First-principles data

When the (11-20) surface of Rb2PtC2 (P-3m1) (11.0 Å film) is calculated with HSE06@PBE, the EA is 1.16 eV.

When a 2D sheet of MgCdCl₄ (C2/m, monoclinic) (layer count 1) is calculated with LDA, the cleaving energy is 0.15 J/m^2.

We ran r2SCAN on Cl replacing O (Cl_{O}) (site 2 of 2) in a sheet of MoO₂Br₂ (with 25% chlorine) and found that its EA is 5.82 eV.

When Bi₄Sb₂Te₉ (Cm, monoclinic) is calculated with PET-MAD-S 1.6+D3(BJ) (machine-learned potential), the Voigt–Reuss–Hill shear modulus is 15.77 GPa and the VRH Young's modulus is 39.88 GPa.

We ran LDA on the (100) TaNbO₅ surface (Pmn2₁, orthorhombic) (t_film = 3.8 Å) and found that its ionization potential is 7.03 eV.

We ran PBEsol on the (112̄0) HgZnTe₂ surface (R3m, rhombohedral) (t_film = 4.4 Å) and found that its EA is 3.57 eV.

When the (110) Cs₂NaFeF₆ surface (Fm3̄m, cubic) (t_film = 6.1 Å) is calculated with PBEsol, the avg. NN distance rNN is 2.165 Å, the distance between the top and bottom atomic planes of the slab is 5.482 Å and the minimum atomic pair distance r_min is 1.884 Å.

We ran LDA on the (001) monoclinic ZrO₂ surface (t_film = 5.2 Å) and found that its ionization potential is 7.45 eV.

When δ′-Ti₂N is calculated with PBE, the a is 4.147 Å, the c-axis lattice parameter is 8.873 Å, the D_calc is 4.776 g/cm^3, the avg. NN distance rNN is 2.051 Å and the minimum atomic pair distance r_min is 2.051 Å. Experimentally, Ti2N (I41/amd) has a = 4.14, c = 8.805 Å (α, tetragonal). Experimentally, Ti2N (P42/mnm) has a density of 4.91 g/cm³ (X-ray density).

We ran HSE06@PBE on the (001) surface of rutile HfO2 (P42/mnm) (8.0 Å film) and found that its EA is 1.61 eV. Experiment gives HfO2 (phase not stated) an electron affinity of 2.5 eV.

When the (100) Be₂Cd₃S₄Te surface (I4̄m2, tetragonal) (t_film = 5.8 Å) is calculated with r²SCAN+D3(BJ) (remark: doubtful: it includes the strain energy of another functional's geometry), the surface energy per unit area is 0.54 J/m^2.

When SnPbSe₂ (P4/mmm, tetragonal) is calculated with LDA, the bulk modulus B is 61 GPa.

When neutral antisite In on the As sublattice (In_{As}) (next to 3 Ga and 1 In) in InGaAs₂ (P3m1, trigonal) (36 atoms per supercell) is calculated with HSE06, the highest spin magnetic moment among all atomic sites is 0.000 μ_B.

When a 2D sheet of 2H-WTe₂ (3L) is calculated with WC, the calculated VBM–CBM gap is 0.91 eV. In experiments on WTe2 (Pmn21), the band gap is 0.07 eV (nanostructure, 1 layer, micro-focus laser ARPES at 30-40 K).

We ran PBEsol on the (010) CuAl₃ surface (C2/m, monoclinic) (t_film = 7.0 Å) and found that its avg. NN distance rNN is 2.608 Å, its distance between the top and bottom atomic planes of the slab is 5.644 Å and its minimum atomic pair distance r_min is 2.487 Å.

We ran r2SCAN on the (010) GeSi₄C surface (Imm2, orthorhombic) (t_film = 5.5 Å) (remark: doubtful: it includes the strain energy of another functional's geometry) and found that its surface energy per unit area is 1.53 J/m^2.

When a sheet of 2H-SnS2 (P-3m1) (2 layers) is calculated with HSE06@PBE, the ionization potential is 7.29 eV. Experimentally, SnS2 (P-3m1) has an ionisation energy of 6.54 eV.

When the (110) CuPt surface (P4/mmm, tetragonal) (t_film = 5.9 Å) is calculated with MEAM (force field), the surface energy per unit area is 2.01 J/m^2.

We ran LDA (VWN) on the (001) surface of MoFe2B4 (Immm) (18.8 Å film) and found that its magnetic moment per atom is 0.25 μB per atom.

We ran PET-OMat-S (machine-learned potential) on Ni₅Ag₂ (C2/m, monoclinic) and found that its bulk modulus B is 153 GPa.

We ran SevenNet-l3i5 (machine-learned potential) on a 2D sheet of CuSnO₂ (P4mm, tetragonal) (layer count 1) (remark: doubtful: it includes the strain energy of another functional's geometry) and found that its E_f is -0.83 eV per atom.

When 3R-TaS2 (R3m) is calculated with PBE+D3(BJ), the E_f is -1.17 eV per atom. In experiments on TaS2 (P63/mmc), the formation enthalpy is -354 kJ/mol (powder, Kubaschewski's thermochemical tables).

When the (100) Sc₅InN₆ surface (C2/m, monoclinic) (t_film = 6.8 Å) is calculated with rSCAN, the calculated VBM–CBM gap is 1.19 eV.

We ran PBEsol on the (112̄0) WC-type WN surface (t_film = 9.9 Å) and found that its avg. NN distance rNN is 2.134 Å, its distance between the top and bottom atomic planes of the slab is 8.376 Å and its minimum atomic pair distance r_min is 2.086 Å.

When a 2D sheet of alpha-SnSe (Pnma, orthorhombic) (3L) is calculated with LDA (VWN), the calculated VBM–CBM gap is 0.67 eV. Measurements on SnSe (alpha phase, Pnma) find a band gap of 1.4 eV (few layers, film, 6 layers, 4.2 K, scanning tunneling spectroscopy).

We ran optB86b-vdW on C (R3̄m, rhombohedral) and found that its volume per atom is 9.0 Å³ per atom. As measured, C (Fd-3m) has a volume of 5.67 Å³/atom (323 K, diffraction).

We ran PBE on AlGaSb₂ (Pmn2₁, orthorhombic) and found that its electron effective mass m* is 0.03 m_e.

We ran B3LYP on Ga₅AlP₆ (P3m1, trigonal) and found that its calculated largest energy gap near the Fermi level is 2.631 eV and its calculated energy separation between the highest filled and lowest empty states is 2.631 eV.

When CsKNaAlH₆ (F4̄3m, cubic) is calculated with PET-OMat-S (machine-learned potential), the bulk modulus B is 26 GPa.

We ran PBE on TaNbRu₂ (P4/mmm, tetragonal) and found that its stiffness matrix element C13 is 177.9 GPa, its stiffness matrix element C33 is 324.4 GPa and its stiffness matrix element C44 is 72.85 GPa.

When the (112̄0) Sr₂PtAgAs₂ surface (P6̄m2, hexagonal) (t_film = 8.7 Å) is calculated with PBEsol, the avg. NN distance rNN is 2.655 Å, the distance between the top and bottom atomic planes of the slab is 6.746 Å and the minimum atomic pair distance r_min is 2.401 Å.

When a (110) film of PtNiSi2 (about 9 Å thick, with Ru for the outermost Ni) is calculated with PBEsol, the avg. NN distance rNN is 2.355 Å, the thickness t measured between outermost atomic centres is 7.261 Å and the dNN between a substituted site and the rest of the film is 2.340 Å.